1. Hf5BN4 (Cmcm, #63): r2SCAN ρ_calc 13.47 g cm⁻³, decomposition energy (negative if stable) 51 meV atom⁻¹, cohesive energy 7.44 eV atom⁻¹, density of states at the Fermi energy 0.29 per eV per atom
2. TiGeO4 (Cmmm, #65): Boltzmann equation in r2SCAN relative coherence contribution to the lattice thermal conductivity at 300 K (BTE, r2SCAN) 2.54 %, max-to-min anisotropy ratio of the phonon thermal conductivity at 300 K from r²SCAN BTE calculations 2.14, smallest principal value of the lattice thermal conductivity tensor at 300 K from the Boltzmann transport equation with r²SCAN 12.87 W/mK, average frequency-normalised phonon linewidth at 300 K (Boltzmann transport, r2SCAN) 2.34 %, average lattice thermal conductivity at 300 K from the Boltzmann transport equation with r2SCAN 19.00 W/mK
3. CsGdBeTe3 (Cmcm): r2SCAN B_0 21 GPa
4. AgZn3InS5 (P1, #1): r2SCAN average volume per atom 21.4 Å³/atom
5. β-LiGaO2: TASK theoretical difference between the minimum direct gap and the fundamental gap with the TASK functional 0.00 eV
6. Ca2Ru2Al (Immm, #71): r2SCAN B_0 86 GPa
7. Ba2O (P4/nmm, #129): r2SCAN average volume per atom 41.7 Å³/atom
8. V3B4 (Immm): r2SCAN ΔE_f -0.88 eV atom⁻¹; vs experimental value: formation enthalpy = -486.6 kJ/mol (298 K)
9. Cu2TiSe3 (C2/m, #12): r2SCAN's bands fitted to HSE06's (with spin-orbit coupling) HSE06 band gap of the underlying bands, including spin–orbit coupling 0.76 eV
10. hafnon (HfSiO4): r2SCAN lattice thermal conductivity κ_a at 300 K from r2SCAN BTE calculations 19.34 W/mK, b-axis lattice thermal conductivity at 300 K from the Boltzmann transport equation with r2SCAN 19.34 W/mK, κ_L,c(300 K) from DFT (r2SCAN) + phonon BTE 22.25 W/mK, MFP below which phonons contribute 50% of κ_lat at 300 K (r²SCAN, BTE) 88.9 nm, lattice contribution to the thermal conductivity at 300 K (directional average, single isotope per element, r2SCAN + BTE) 20.45 W/mK, four-phonon (4ph) share of scattering among the phonons responsible for heat transport at 300 K from the Peierls–Boltzmann equation in r2SCAN 3.0 %; vs experimental value: thermal conductivity = 11 W/(m K) (polycrystal, 295 K)
11. Sr2ScMoO6 (P2_1/c, #14): r2SCAN maximum local moment m_max 0.52 Bohr magnetons, magnetization 0.09 T, abs((N_↑ − N_↓)/(N_↑ + N_↓)) at E_F 100 %, energy advantage of parallel spin alignment over the best alternative arrangement 6 meV per magnetic atom
12. Zn4Se3S (P-43m, #215): r2SCAN with the gap of HSE06, with independent particles largest principal refractive index at 1550 nm 2.44
13. 2H-PbI2: r2SCAN+rVV10 average volume per atom 42.3 Å³/atom; vs experimental value: volume = 41.79 Å³/atom (diffraction)
14. B2 ZrRu (Pm-3m), spin-orbit: if heavy: phonons alone in r2SCAN, at 300 K resistivity due to phonon scattering at 300 K, calculated with the r2SCAN functional and any correction for spin-orbit interaction 6.18 uOhm cm, r2SCAN electron mean free path at 300 K, including any spin-orbit correction 35.4 nm
15. zircon LuVO4: r2SCAN electronic dielectric permittivity ε_el (r2SCAN meta-GGA) 4.15
16. La2NiN (Cmcm, #63): anisotropic Eliashberg theory in r2SCAN anisotropic Eliashberg Tc with the r2SCAN functional (incl. SOC correction, if any) 1.7 K
17. Hf3N4(100) surface (Pnma, #62): r2SCAN+rVV10 valence band maximum below the vacuum level 5.97 eV
18. InAl2As3 (Cc, #9): r2SCAN+rVV10 r2SCAN full-QHA average linear CTE at 300 K 4.6 ppm/K, percentage of the positive CTE contribution offset by negative-Grüneisen modes at 300 K (r2SCAN) 24 %, r2SCAN linear thermal expansion coefficient (LTEC) along the direction of maximum expansion at 300 K 4.8 ppm/K, min. directional CLTE (r2SCAN, 300 K) 4.3 ppm/K, coefficient of linear thermal expansion α along the lowest-expansion axis (300 K, vdW-corrected r²SCAN) 4.3 ppm/K
19. Ca3Mg2Fe(CO3)6 (P-1): r2SCAN+U magnetic moment per atom 0.00 μB/atom
20. cubic Laves phase HfW2: the Boltzmann equation for a metal (on r2SCAN's electron-phonon coupling, with PBEsol's spin-orbit correction) r2SCAN electron mean free path at 300 K, including any spin-orbit correction 17.9 nm, electron-phonon resistivity ρ_e-ph at T = 300 K 10.36 uOhm cm, r2SCAN resistivity of a square wire of width 8 nm at 300 K, including any spin-orbit correction 29.9 uOhm cm, electron Drude lifetime τ_D at T = 300 K from r2SCAN, with spin–orbit correction if any 22.8 fs, resistivity along the most resistive direction divided by that along the least resistive (r²SCAN, any spin-orbit correction included) 1.00, phonon-limited resistivity at 300 K along the most conductive direction (r2SCAN, with any spin-orbit correction) 10.36 uOhm cm
21. Cu2ZnGeTe2S2 (C2, #5), temperature: 300, carriers: electrons, doping: 19: r2SCAN n-type power factor anisotropy at 300 K (AMSET, best-axis peak over worst-axis value at the same doping) 1.2, peak n-type ZT at 300 K with an assumed lattice thermal conductivity 0.23, conduction-band deformation potential 5.4 eV, ε_∞ (AMSET input) 11.8, AMSET input static dielectric constant ε_0 14.3
22. Li8Cd3 (R-3m, #166): r2SCAN ρ_calc 3.24 g cm⁻³, decomposition energy (negative if stable) 1 meV atom⁻¹, cohesive energy 1.62 eV atom⁻¹, density of states at the Fermi energy 0.41 per eV per atom
23. YRuGa3 (Pm-3m, #221): r2SCAN ΔE_f -0.63 eV atom⁻¹
24. SrLa3Te4 (Cmmm): r2SCAN average volume per atom 34.9 Å³/atom